Computed values

DFT-r2SCAN gives CaRuSi in P4/nmm a mean atomic volume of 20.0 Å^3/atom. DFT-r2SCAN predicts that Cu2Al2TeSe3 in C2 has a mean atomic volume of 23.0 Å^3/atom. HSE06+D3 gives silicon tetrafluoride in I-43m a mean atomic volume of 15.9 Å^3/atom. When it is measured, the volume is 15.83 Å³/atom (diffraction). r2SCAN+rVV10 gives K<sub>3</sub>InSb<sub>2</sub> in Ibam a mean atomic volume of 38.9 Å^3/atom.